Ba3Pt2Zn3 (space group Cmcm) by r2SCAN meta-GGA → field gradient Vzz (Pt) 19.7 ×10²¹ V/m², field gradient's asymmetry (Pt) 0.46
Ga₃FeSc₃Ge₂ (space group P-62m) by r2SCAN meta-GGA (remark: The state that began with all its spins parallel has lost its moments, and lies 54 meV per spin above this order in r2SCAN, which is far less than parallel spins do in the model. So its spins don't follow the model, and none of these values can be relied on) → mean spins by Hirshfeld partitioning (Fe) 1.56 μB
GaFe₂Zr₂ (space group P4/mbm) by r2SCAN meta-GGA → Curie temperature 582 K
Fe3Ir2 (space group C2/m), 193Ir Mössbauer spectrum by r2SCAN meta-GGA → quadrupole splitting (Ir) -0.94 mm/s, field gradient Vzz (Ir) -6.03 ×10²¹ V/m², field gradient's asymmetry (Ir) 0.27
In₂H₃P₃O₉ (space group P6₃/m), at 300 K by r2SCAN meta-GGA → median free path (heat carriers) 31 nm, median lifetime (heat carriers) 13 ps
AgPt₄Pd (space group P4/mmm) by r2SCAN meta-GGA → Curie temperature 102 K, mean field temperature 134 K, Curie Weiss temperature 130 K, magnon bandwidth 348 meV
WGaAl4 (space group P6322) by r2SCAN meta-GGA → mean Bader charge (W) -3.05 e
Sc3PN (space group Cmcm) by r2SCAN meta-GGA → net moment 0.00 μB/atom
Ag₄Mg₂Ce (space group I4/mmm) by r2SCAN meta-GGA → mean Bader basin volume (Ce) 22.2 Å³, mean Bader basin volume (Mg) 6.9 Å³, mean Bader basin volume (Ag) 26.9 Å³
Cu2MnGeTe2S2 (space group C2) by r2SCAN meta-GGA → rms displacement along one axis at 298 K (Cu) 0.131 Å, rms displacement along one axis at 298 K (Mn) 0.120 Å, rms displacement along one axis at 298 K (Ge) 0.096 Å, rms displacement along one axis at 298 K (Te) 0.103 Å, rms displacement along one axis at 298 K (S) 0.102 Å
alpha-Y by BEEF-vdW → isotropic shear modulus 26.7 GPa, isotropic Young's modulus 66.4 GPa, isotropic Poisson's ratio 0.243, elastic constant C12 26.8 GPa; vs expt.: shear modulus = 25.6 GPa (CRC handbook value), Young's modulus = 63.6 GPa (hcp), Poisson's ratio = 0.243 (298 K), C12 = 28.5 GPa (hcp, single crystal, 350 K)
Al₃Ir₂Mg₂ (space group C2/m), 193Ir nuclear gamma resonance (NGR) spectrum by r2SCAN meta-GGA → quadrupole splitting (Ir) -3.56 mm/s, field gradient Vzz (Ir) -22.6 ×10²¹ V/m², field gradient's asymmetry (Ir) 0.36
PdLaAs (space group P6₃/mmc) by HSE06 with spin–orbit coupling → undoped Seebeck coefficient (c, 600 K) -28 μV/K
Ga₄Mg₂Ba₃ (space group C2/m) by r2SCAN meta-GGA → field gradient's asymmetry (Mg) 0.53
MnS₂O₈ (space group P-1) by r2SCAN+U+rVV10 → shear modulus 30.7 GPa, Young's modulus 73.3 GPa, Poisson ratio 0.19, density 3.19 g/cm³, hydrostatic bulk modulus 27.8 GPa, universal anisotropy index 4.1
GeVO₄ (space group I-4), at 300 K by r2SCAN+U → frequency below which heat is carried in 100 nm grains (50%) 71 cm-1, frequency below which heat is carried in 100 nm grains (90%) 215 cm-1
Pt₆Ni₂Ge (space group C2/m) by r2SCAN with spin–orbit coupling → magnetic anisotropy constant 0.96 MJ/m³, magnetic anisotropy energy 0.39 meV per magnetic atom, magnetic anisotropy field 9.8 T, magnetic hardness parameter 4.45, bound on the energy product 12 kJ/m³
SnZnCu₂SeS₃ (space group P1), Mn_Sn center, in the growth that favours it most by r2SCAN with HSE06 band edges (remark: further charges may be stable) → formation energy with Fermi level in mid gap 0.69 eV
CsInP2O7 (space group P21/c), at 300 K by r2SCAN meta-GGA → lattice thermal conductivity 0.89 W/(m K), isotopically pure lattice thermal conductivity 0.89 W/(m K), lattice thermal conductivity in 100 nm grains 0.82 W/(m K), lattice thermal diffusivity 0.49 mm²/s, heat capacity weighted anharmonic linewidth percent of frequency 3.5
PdFr₂Cl₅ (space group P4/mmm) by r2SCAN+rVV10 shifted to the HSE06 gap → refractive index at 589 nm 1.46
CoRh4Ga3 (space group Pmmm) by r2SCAN meta-GGA → electrons per atom (filled shells, Co 3d) 7.6, band centre from the Fermi level (filled shells, Co 3d) -2.36 eV, electrons per atom (filled shells, Rh 4d) 8.4, band centre from the Fermi level (filled shells, Rh 4d) -2.82 eV, electrons per atom (filled shells, Ga 4s) 1.0, band centre from the Fermi level (filled shells, Ga 4s) -7.82 eV
AuIr₂CoLa₆ (space group R3) by r2SCAN meta-GGA → quadrupole coupling size (Au) 132 MHz, highest NQR line (Au) 65.8 MHz
Ba₅Ge₂As (space group I4/mcm) by r2SCAN meta-GGA → energy of formation -0.84 eV/atom
film of SrP(10-10) (P-62m) on GdScO₃(001) (Pnma) by r2SCAN+rVV10 with HSE06 band edges (remark: 4f levels left out) → valence offset (film less substrate) 3.44 eV, conduction offset (film less substrate) -1.70 eV
Rh₂In₂O₇ (space group Fd-3m) by r2SCAN meta-GGA → spin wave stiffness 562 meV Å², exchange stiffness 3.7 pJ/m
Os₂Zr₄N (space group Fd-3m), 189Os nuclear gamma resonance (NGR) spectrum by r2SCAN meta-GGA → quadrupole coupling (Os) -2.17 mm/s, field gradient Vzz (Os) -3.05 ×10²¹ V/m², field gradient's asymmetry (Os) 0.00
Cu2(OH)3Cl (space group P21/m), at 300 K by r2SCAN+rVV10 → four phonon percent of heat carrying phonons scattering 9, tunnelling percent of conductivity 5
TiW(100) (Fd-3m) [bcc (100)]/GeTe(11-20) (R3m) by r2SCAN+rVV10 with HSE06 band edges (remark: this method failed a lab check: a barrier's change between two metals on one substrate) → hole barrier 0.06 eV
Pt₂MgSc₂La (space group P-3m1) by r2SCAN meta-GGA → field gradient Vzz (Pt) 22.7 ×10²¹ V/m², field gradient's asymmetry (Pt) 0.00
OsMgPbO₆ (space group P312), 189Os nuclear gamma resonance (NGR) spectrum by r2SCAN meta-GGA → quadrupole coupling (Os) 4.42 mm/s, field gradient Vzz (Os) 6.20 ×10²¹ V/m², field gradient's asymmetry (Os) 0.00
Nb₃IrTe₆ (space group P6₃22), 193Ir nuclear gamma resonance (NGR) spectrum by r2SCAN meta-GGA → quadrupole splitting (Ir) -0.96 mm/s, field gradient Vzz (Ir) -6.22 ×10²¹ V/m², field gradient's asymmetry (Ir) 0.00
Sn₃IrLa (space group Pmn2₁) by r2SCAN meta-GGA → quadrupole coupling size (Ir) 154 MHz, highest NQR line (Ir) 84.4 MHz